Simulation summary

| Compound | Symmetry | Case | measured | Theory | Remark | Result |
|---|---|---|---|---|---|---|
| cuprite Cu₂O | - | - | band gap = 2.0 eV (cuprite) | HSE03 | - | calculated smallest direct gap 1.655 eV |
| ZrTiSi2 | Pmc21 | (010) surface, 10.4 Å film | - | RPBE | - | density of states within about 0.2 eV of the Fermi level 0.735 states/eV per atom |
| InAlAsBi | R3m | Ge substituting for As, 1 in 7 | - | PBE+D3(BJ) | doubtful: it includes the strain energy of another functional's geometry | substitution energy 1.03 eV |
| Co₃ZrB₂ | P6/mmm | - | - | AM05 | - | density of states within about 0.4 eV of the Fermi level 0.567 states/eV per atom |
| Al₄NbTi | Amm2 | (010) slab, film thickness 7.8 Å | - | GGA-PBEsol | doubtful: it includes the strain energy of another functional's geometry | surface energy 2.11 J/m² |
| Ga₃InSe₂S₂ | P3m1 | - | - | LDA | - | volume 23.3 Å³ per atom |
| GaIn₄As₂Sb₃ | Cm | point defect In_As⁰ (site 2 of 2), 30-atom simulation cell | - | r²SCAN | - | calculated gap between filled and empty levels 0.000 eV |
| ZrO2 | - | (100) film, about 10 Å thick, with Se for the outermost O | - | GGA-PBEsol | - | electron affinity 5.08 eV |
| Au2P3TeI2 | Pm | - | - | GGA-PBE | - | volume 28.6 Å³ per atom |
| LiI | - | thin film exposing the (110) face, thickness ≈ 10 Å, Cu substituted for the outermost Li | - | LDA | - | ionization energy 5.99 eV |
| In₂ZnS₄ | I4̄ | point defect Sn_In (site 1 of 2), with 10% tin | - | r²SCAN | - | net spin moment of the cell 0.997 μB; largest spin moment on one atom 0.182 μB |
| NbTl₃S₂Se₂ | Fmm2 | point defect V_S⁰, 32-atom simulation cell | - | GGA-PBEsol | - | net spin moment of the cell 2 μB; largest spin moment on one atom 1.416 μB |
| RhPt | R-3m | (11-20) surface, 6.9 Å film | - | GGA-PBE | - | surface energy 2.08 J/m² |
| SnS₂ | - | 2D form | - | HSE06@PBE | - | ionization energy 7.31 eV |
| SiGe | Iba2 | (100) slab, H-passivated thin film, t = 10.2 Å | - | GGA-PBE | - | electron affinity 4.05 eV |
| Pt₂TiS₂Se₄ | - | 2D form | - | HSE | doubtful | ionization energy 6.06 eV |
| AgKGeO₃ | C2/c | - | - | GGA-PBEsol | - | density 4.857 g/cm³; mean distance to the nearest neighbour 1.979 Å; lattice constant a 6.174 Å; lattice constant b 11.25 Å; lattice constant c 5.296 Å; β of the conventional cell 95.75 ° |
| SnSi2 | Imm2 | (010) surface, 18.6 Å film, hydrogen-capped | - | GGA-PBE | - | electron affinity 3.95 eV |
| Ga₄TeSe₂S | P3m1 | point defect V_S⁰ (site 1 of 2), supercell size: 48 atoms, reference: pure elements | - | optB88-vdW | doubtful: it includes the strain energy of another functional's geometry | formation energy 3.33 eV |
| CoScTe | F4̄3m | (110) slab, film thickness 6.3 Å | - | GGA-PBEsol | - | surface energy 1.39 J/m² |
| RuVSi | F4̄3m | (110) slab, film thickness 4.0 Å | - | GGA-PBEsol | - | work function 4.37 eV |
| Cu₃Li | Fmmm | point defect V_Cu⁰ (site 2 of 2), biaxially strained by -0.5% in the (110) plane, supercell of 32 atoms, copper-rich | - | PET-MAD-S 1.6 (machine-learned potential) | - | formation energy 1.08 eV |
| Li2AgSn | Fm-3m | neutral Sn vacancy, 32-atom cell | - | GGA-PBE | - | mean outward shift of the defect site's first shell of neighbours -0.097 Å; largest shift of a host atom 0.142 Å |
| alpha-GeSe | Pnma | sheet, 4 layers | GeSe (orthorhombic layered, Pnma): ionisation energy = 5.48 eV (XPS) | rev-vdW-DF2 | - | ionization energy 4.74 eV |
| PdAg₃ | Pm3̄m | (111) slab, film thickness 11.8 Å | - | MACE-MPA-0 (machine-learned potential) | - | surface energy 0.84 J/m² |
| nevskite (BiSe) | P3̄m1 | point defect Te_Se (site 1 of 3), 1-in-18 replacement | - | PET-OMat-S+D3(BJ) (machine-learned potential) | - | substitution energy 0.29 eV |
| rock-salt ZrN | Fm-3m | (001) surface, 6.8 Å film | - | r²SCAN | - | density of states within about 0.2 eV of the Fermi level 0.313 states/eV per atom |
| WCrB₂ | Amm2 | (010) slab, film thickness 9.1 Å | - | LDA | doubtful | calculated band gap 0.00 eV |
| LiPt2 | Fd-3m | Mg substituting for Li, 1 in 8 | - | GGA-PBE | - | lattice constant a 7.439 Å; mean distance from the doped site to its 16 nearest neighbours 3.133 Å; change in volume per atom 0.286 % |
| Zn2SeTe | P3m1 | neutral Zn vacancy (next to 3 Se and 1 Te), 36-atom cell, from the pure elements | - | SevenNet-0 (machine-learned potential) | - | formation energy 1.60 eV |
| Ni₃PdSi₄ | Pm | - | - | GGA-PBE | doubtful: it includes the strain energy of another functional's geometry | formation energy -0.48 eV per atom |
| Zr₃HfP₄I₄ | P3m1 | - | - | MACE-MPA-0+D3(BJ) (machine-learned potential) | - | shear modulus (Hill average) 15.39 GPa; Young's modulus (Hill average) 38.45 GPa; elastic constant C11 99.39 GPa; elastic constant C12 27.71 GPa; elastic constant C13 5.76 GPa; elastic constant C33 21.23 GPa |